Calculated properties

We ran r²SCAN on tetragonal ReAl (P4/nmm, no. 129) and found that its negative of the ratio of the real to the imaginary part of the permittivity at 633 nm is 0.00, its R at 633 nm is 47 %, its visible light transmittance of a film 10 nm thick is 22 %, its difference in %R between polarizations (λ = 633 nm) is 6 points, its second-highest principal plasma energy divided by the highest is 1 and its mean imaginary relative permittivity ε″ due to interband transitions in the 800–2500 nm range is 13.0.
When rhombohedral KCu2Ge (R-3m, no. 166) is calculated with r²SCAN, the atomic volume is 22.5 Å³ per atom.
When orthorhombic CsTaO3 (cesium tantalate) (Cmcm, no. 63) is calculated with r²SCAN, the E_form is -2.64 eV per atom.
When monoclinic ordered BiIn0.5Al0.5Se3 (Pm, no. 6) is calculated with HSE06 with spin-orbit coupling, the HSE06 overall share of valence-band-edge spins along a single axis is 72 % and the valley splitting energy at the top of the valence band with the HSE06 hybrid functional is 0.000 meV.
Measurements on Zn2NCl (Pna21) find a band gap of 3.21 eV. When tetragonal Zn2NCl (I-42d, no. 122) is calculated with HSE, the calculated bandgap is 3.19 eV.
We ran r²SCAN on rhombohedral LuOCl (lutetium oxychloride) (R-3m, no. 166) and found that its maximum zone-center phonon frequency without the nonanalytic correction is 509 cm^-1, its dominant Raman peak position (120–400 cm⁻¹ window) is 138 cm^-1, its Raman scattering efficiency of the strongest peak in the 120–400 cm⁻¹ range is 95.8 10⁻⁹ per cm and steradian, its combined scattering efficiency of all Raman peaks from 120 to 400 cm⁻¹ (longitudinal optical phonons omitted) is 162.1 10⁻⁹ per cm and steradian and its area of the dominant Raman band in the 120–400 cm⁻¹ window normalised to the whole-spectrum area is 35 %.
We ran a learned potential, on a structure that the potential relaxed and DFT didn't on orthorhombic NaInTa2O6 (Imma, no. 74) and found that its mean atomic volume of the structure optimised with a machine-learned potential and not with DFT is 14.32 Å³ per atom, its MLIP formation energy (MLIP-relaxed structure, no DFT relaxation) is -2.621 eV per atom and its machine-learned force field energy above the hull of competing phases (MLFF-optimised geometry, not optimised by DFT) is 98 meV atom⁻¹.
When TlI3 (R-3m) is calculated with r2SCAN+rVV10, the atomic volume is 47.7 Å³ per atom.
When orthorhombic La3CuGe2 (Pnma, no. 62) is calculated with r²SCAN, the E_form is -0.77 eV per atom.
When LaH2Se2Cl (P21/m) is calculated with r²SCAN, the E_form is -1.29 eV per atom.
We ran HSE on monoclinic SrZrV2O8 (C2/m, no. 12) and found that its calculated direct band gap is 4.61 eV.
When CaCuH3 (Pm-3m) is calculated with isotropic Eliashberg theory in r2SCAN, the r2SCAN-based critical temperature within the isotropic Migdal–Eliashberg formalism is 0.0 K.
When CsAu3Te2 (P-3m1) is calculated with r2SCAN+rVV10, the hole effective mass in the heaviest direction is 1.36 m0, the splitting between the top two valence bands at the VBM is 0.00 eV, the smallest splitting between the lowest and next conduction bands near the conduction band minimum is 0.88 eV and the smallest energy separation to the next band among states near the valence band maximum is 0.00 eV.
We ran r2SCAN+rVV10 on Cs2LiVCl6 (Fm-3m) and found that its site magnetic moment (max.) is 1.74 μB, its μ_0M_s is 0.00 T and its ferromagnetic stabilization energy relative to the lowest competing magnetic order is -1 meV per magnetic atom.
When monoclinic Pb3TiO6 (Cm, no. 8) is calculated with r²SCAN, the calculated bandgap is 1.79 eV.
When triclinic Y9Ru2Cu4 (P-1, no. 2) is calculated with r²SCAN, the density ρ is 5.86 g/cm³, the formation energy ΔEcp relative to the most competing phases is 42 meV atom⁻¹, the E_coh is 4.59 eV per atom and the density of states at the Fermi level is 0.95 per eV per atom.
As measured, Ca4In2N (tetragonal) has a density of 3.82 g/cm³ (X-ray density from lattice parameters). We ran r2SCAN+rVV10 on Ca4In2N (I41/amd) and found that its density ρ is 3.90 g/cm³, its formation energy ΔEcp relative to the most competing phases is -37 meV atom⁻¹, its E_coh is 3.52 eV per atom and its density of states at the Fermi level is 0.28 per eV per atom.
When GaSb (F-43m) is measured, the band gap is 0.73 eV (zincblende, 300 K). When zinc-blende GaSb (F-43m) is calculated with HSE, the calculated bandgap is 0.74 eV.
We ran GGA-PBE on tetragonal CaPd2CuH (P4/mmm, no. 123) and found that its E_form is -0.32 eV per atom.
We ran r2SCAN+U on La2NiMnO6 (P21/c) and found that its density ρ is 6.93 g/cm³ and its formation energy ΔEcp relative to the most competing phases is -49 meV atom⁻¹.
When orthorhombic ZrTi2O (Cmmm, no. 65) is calculated with isotropic Eliashberg theory in PBEsol, the isotropic Migdal–Eliashberg critical temperature is 0.1 K.
When tetragonal NaTlBi2 (P4/mmm, no. 123) is calculated with r2SCAN+rVV10, the atomic volume is 29.6 Å³ per atom.
When orthorhombic TaMn2B4 (Immm, no. 71) is calculated with GGA-PBEsol, the ρel-ph (T = 300 K, lowest-resistivity direction) is 11.01 μΩ·cm, the average phonon-limited current spin polarization is 40 %, the magnitude of the mean phonon-limited current spin polarization is 40 % and the max. current spin polarization P_max over all directions (e–ph scattering only) is 57 %.
When Li2AuGe (F-43m) is calculated with GGA-PBEsol, the density ρ is 8.11 g/cm³ and the density of states at the Fermi level is 0.25 per eV per atom.